## CaIrO3-type magnesium metagermanate, Ti dopant on a Ge site, 1/6 substitution
HSE results
theoretical width of the largest electronic gap close to E_F: 4.381 eV
theoretical E_gap (HOMO-LUMO): 4.381 eV
observed: undoped MgGeO3 (Pbca): optical gap = 5.68 eV (polycrystal, 295 K, diffuse reflectance)

## Sc2BiSbTe6 [P1, #1], Y dopant on a Sc site (site 2 of 2), 1/6 substitution
r2SCAN+D3(BJ) results
a-axis length: 4.242 angstrom
unit cell dimension b: 7.347 angstrom
c: 10.54 angstrom
average distance from the dopant site to its 6 nearest neighbors: 3.057 angstrom
relative variation of the volume per atom: 1.173 %

## NiCu2Al [I-4m2, #119], (100) face, 9.1 Å thin film
MS-PBEl results
remark: doubtful: it includes the strain energy of another functional's geometry
surface energy per unit area: 1.88 J/m²

## Ru2ZnAl3 [P4/mmm, #123], (101) face, 5.8 Å thin film
GGA-PBEsol results
surface energy per unit area: 2.56 J/m²

## titanium(II) sulfide [P63/mmc, #194], Se dopant on a S site, 6.25% Se substitution
MS-PBEl results
D(E) averaged from about 0.4 eV below to about 0.4 eV above E_F: 0.585 states/eV per atom

## SrMn2C2 [I4/mmm], (100) surface, 3.5 Å film
r²SCAN results
D(E) averaged from about 0.2 eV below to about 0.2 eV above E_F: 0.478 states/eV per atom
degree of spin polarisation around E_F: 16.06 %
highest spin magnetic moment among all atomic sites: 1.765 Bohr magnetons

## In3GaP2As2 [R3m, #160], Se dopant on a P site (site 1 of 4), 1/12 substitution
r²SCAN results
substitution energy: 0.19 eV

## SrInP [P3m1, #156], Tl dopant on an In site, 1/9 substitution
HSE results
theoretical width of the largest electronic gap close to E_F: 0.960 eV
theoretical E_gap (HOMO-LUMO): 0.960 eV

## YIn7 [Fm-3m, #225], neutral In-site vacancy (next to 10 In and 2 Y), in the yttrium-rich limit, using a cell of 32 atoms
MACE-MPA-0 (machine-learned potential) results
formation enthalpy: 0.43 eV

## ZrTaAu8 [Cmmm, #65]
r²SCAN results
formation enthalpy: -0.16 eV per atom

## Y2OS2 [P21/c, #14], (001) face, 6.7 Å thin film
HSE03 results
theoretical E_g: 3.27 eV

## Y6CSe5 [C2/m, #12], (010) face, 17.8 Å thin film
DFT-LDA results
D(E) averaged from about 0.2 eV below to about 0.2 eV above E_F: 0.548 states/eV per atom

## Pt4Co3NiGa4 [P-1]
r²SCAN results
average bond length from Co to its 12 closest atoms: 2.671 angstrom

## Co2Pt2Ni3 [C2/m], (100) surface, 8.0 Å film
HSE12s results
work function Φ: 4.19 eV

## Ba5InAl5 [P-6m2], neutral Ba vacancy (5-fold site), 33-atom cell
r2SCAN+SOC results
D(E) averaged from about 0.4 eV below to about 0.4 eV above E_F: 0.654 states/eV per atom

## Fe7Co [R-3m, #166], neutral Fe-site vacancy (site 3 of 4), supercell of 32 atoms
r²SCAN results
average outward movement of the atoms coordinating the defect site: -0.109 angstrom
maximum host-atom displacement: 0.117 angstrom

## zirconium monosulfide [P4/nmm, #129]
vdW-DF3-opt2 results
D(E) averaged from about 0.4 eV below to about 0.4 eV above E_F: 0.632 states/eV per atom

## Mn2Fe10Pt2CoNi [Imm2, #44]
GGA-PBEsol results
D(E) averaged from about 0.4 eV below to about 0.4 eV above E_F: 0.949 states/eV per atom
degree of spin polarisation around E_F: -16.67 %
highest spin magnetic moment among all atomic sites: 3.028 Bohr magnetons
mixing enthalpy with respect to Amm2 MnFe5PtCo and Amm2 MnFe5PtNi: 2.677 meV/atom

## Ta2NbMo2S10 [P1, #1], Sb dopant on a S site (site 5 of 10), 1/20 substitution
rVV10 results
substitution energy: 2.43 eV

## NbPtSi [Pnma, #62], (010) face, 3.8 Å thin film
GGA-PBEsol results
theoretical E_g: 0.00 eV

## orthorhombic perovskite NaCoF3, (100) face, 11.2 Å thin film
r2SCAN+rVV10 results
remark: not the ground state
electron affinity χ: 3.70 eV

## Cu2CdSiS4 [I-42m, #121], Tl dopant on a Cd site, 1/5 substitution
GGA-PBEsol results
cell spin magnetic moment: 0.926 Bohr magnetons
highest spin magnetic moment among all atomic sites: 0.142 Bohr magnetons

## Cd3Zn4S3Te4 [R3m], Se substituting for S (site 2 of 3), 1 in 9
HSE results
theoretical width of the largest electronic gap close to E_F: 0.782 eV
theoretical E_gap (HOMO-LUMO): 0.782 eV

## BaZn2GeSi [I4mm, #107]
GGA-PBEsol results
D(E) averaged from about 0.4 eV below to about 0.4 eV above E_F: 0.192 states/eV per atom